First-principles data

formula & symmetry & functional & shear modulus [GPa] & E [GPa] & experiment \\
\hline
Ca2AlCrO5 & Ima2 & r2SCAN+U & 83 & 210 & - \\
CuCr2O4 & I41/amd & r2SCAN+U & 83 & 218 & - \\
orthorhombic antimony trifluoride (SbF3) & #40 & r2SCAN+D4 & 9 & 24 & - \\
LiLaSe2 & R-3m & DFT-r2SCAN & 19 & 48 & - \\
ErAuAl4Ge2 & R-3m & DFT-r2SCAN & 56 & 139 & - \\
monoclinic Zr4HfC4 & #12 & DFT-r2SCAN & 142 & 339 & - \\
NbIn & P4/mmm & DFT-r2SCAN & 40 & 109 & - \\
cubic Bi2Ca3Ge3O12 & #230 & DFT-r2SCAN & 40 & 107 & - \\
tetragonal B2AsP & #122 & DFT-r2SCAN & 155 & 349 & - \\
tetragonal IrLa5Se4 & #139 & DFT-r2SCAN & 35 & 90 & - \\
rhombohedral Fe8CoZn3O16 & #160 & r2SCAN+U & 74 & 196 & - \\
MgCrTi(PO4)3 & R3c & r2SCAN+U & 71 & 182 & - \\
trigonal Cu2BaGeS4 & #152 & DFT-r2SCAN & 34 & 86 & - \\
L12 trititanium aluminide & - & DFT-r2SCAN & 68 & 169 & Ti3Al (P63/mmc): shear modulus = 59 GPa, Young's modulus = 145 GPa (polycrystal, 298 K, stoichiometric binary) \\
BaIn2Ge2 & P-3m1 & DFT-PBEsol & 24 & 62 & - \\
rhombohedral ZnV7 & #166 & DFT-r2SCAN & 54 & 144 & - \\
orthorhombic CuZr3O & #63 & DFT-r2SCAN & 70 & 181 & - \\
cubic SnN2 & #205 & DFT-r2SCAN & 158 & 379 & - \\
orthorhombic Ga6Fe6Ca & #71 & DFT-r2SCAN & 67 & 167 & - \\
CdSc2Se4 & Fd-3m & DFT-r2SCAN & 22 & 59 & - \\
monoclinic indium niobate (InNbO4) & #12 & DFT-r2SCAN & 46 & 127 & - \\
HfSe3 & P21/m & r2SCAN+rVV10 & 24 & 61 & - \\
Mg3Pd4Bi & Im-3m & DFT-r2SCAN & 30 & 82 & - \\
tetragonal Bi2CdBa & #139 & DFT-r2SCAN & 21 & 52 & - \\
tetragonal AlGaAg2S4 & #82 & r2SCAN+rVV10 & 18 & 51 & - \\
monoclinic dicalcium uranate (Ca2UO5) & #15 & DFT-r2SCAN & 35 & 94 & - \\
Tb2SeS2 & Pnma & DFT-r2SCAN & 46 & 117 & - \\
rhombohedral TiCrN2 & #166 & DFT-r2SCAN & 193 & 472 & - \\
B2 MgY & #221 & DFT-r2SCAN & 26 & 66 & shear modulus = 26.8 GPa (Voigt average from measured stiffnesses) \\
rhombohedral InCuF6 & #148 & r2SCAN+U & 34 & 78 & - \\
tetragonal WVO5 & #85 & r2SCAN+U+rVV10 & 36 & 81 & - \\
orthorhombic Ni3YSi2 & #74 & DFT-r2SCAN & 77 & 199 & - \\